First-principles data

At the HSE06@PBE level, ordered Mg0.5Cd0.5Se(11-20) (No. 156) (film thickness 8.5 Å) shows a calculated band gap of 2.9 eV. Measurements on In0.8Al0.2P (P63mc) find a band gap of 1.8 eV (nanostructure, 300 K, broad cathodoluminescence peak assigned to the shell). According to DFT-PBE, ordered In0.8Al0.2P(11-20) (No. 160) (film thickness 6.2 Å) has a calculated band gap of 0.8 eV. In experiments on bulk In0.5Ga0.5Sb (alloy, F-43m), the band gap is 0.43 eV. According to DFT-PBEsol, ordered In0.5Ga0.5Sb(11-20) (No. 156) (film thickness 4.5 Å) has a calculated band gap of 1.3 eV. According to DFT-PBEsol, K2PtC2 (No. 164) has a calculated band gap of 0.9 eV. At the DFT (LDA) level, GeBi2Se4 (R3m) shows a calculated band gap of 0.3 eV. At the DFT-PBEsol level, HfTaRe (No. 74) shows a calculated band gap of 0.0 eV. According to PBE+D3(BJ), a 2D slab of VSn2PtS8 (No. 3) (2 ML) has a calculated band gap of 0.0 eV. According to HSE06@PBE, a sheet of WSTe (P-3m1) (1 layer) has a calculated band gap of 1.8 eV. According to PBE+D3(BJ), Al2AsBi(11-20) (No. 160) (film thickness 4.2 Å) has a calculated band gap of 1.5 eV. As measured, bulk VOCl (Pmmn) has a band gap of 2.0 eV. According to r2SCAN+D3(BJ), a sheet of VOCl (Pmmn) (2 layers) has a calculated band gap of 0.2 eV. According to optB88-vdW, Hf2NiCu(010) (No. 38) (film thickness 8.1 Å) has a calculated band gap of 0.0 eV. According to revTPSS, AsVO4 (No. 63) has a calculated band gap of 0.5 eV. According to PBE+D3(BJ), Sb6STe8 (No. 12) has a calculated band gap of 0.0 eV. At the r2SCAN+rVV10 level, the (11-20) surface of ZnInAlS4 (R3m) (9.9 Å film) shows a calculated band gap of 1.7 eV. According to HSE06@PBE, a film with its surfaces parallel to the (10-10) planes of GaN (~14 Å thick, outermost Ga replaced by Al) has a calculated band gap of 3.0 eV. At the DFT (r2SCAN) level, orthorhombic Ni3Sn2(001) (film thickness 4.1 Å) shows a calculated band gap of 0.0 eV. At the hybrid DFT (HSE06) level, tetragonal SiS2 (No. 122) shows a calculated band gap of 4.4 eV. In experiments on bulk GeP (C2/m), the band gap is 0.9 eV. At the PBE+D3(BJ) level, a 2D slab of GeP (No. 12) (1 layer thick) shows a calculated band gap of 1.7 eV. Experimentally, bulk CdSe (zincblende, F-43m) has a band gap of 1.7 eV (300 K). According to PBEsol+D3(BJ), the (110) surface of zinc-blende CdSe (F-43m) (8.6 Å film) has a calculated band gap of 1.4 eV. In experiments on bulk SiO2 (amorphous), the band gap is 8.9 eV (approximate). At the hybrid DFT (HSE06) level, the (001) surface plane of low cristobalite (SiO2) (film thickness 8.8 Å) shows a calculated band gap of 5.3 eV. At the DFT-PBE level, Cu3Zn(110) (No. 47) (film thickness 8.4 Å) shows a calculated band gap of 0.0 eV. According to MS2, GeSi4C (No. 44) has a calculated band gap of 0.0 eV. At the DFT-PBE level, δ′-Ti2N(110) (No. 141) (film thickness 5.9 Å) shows a calculated band gap of 0.0 eV. At the HSE06+D3(BJ) level, ordered Cd0.5Zn0.5O (No. 156) shows a calculated band gap of 1.5 eV.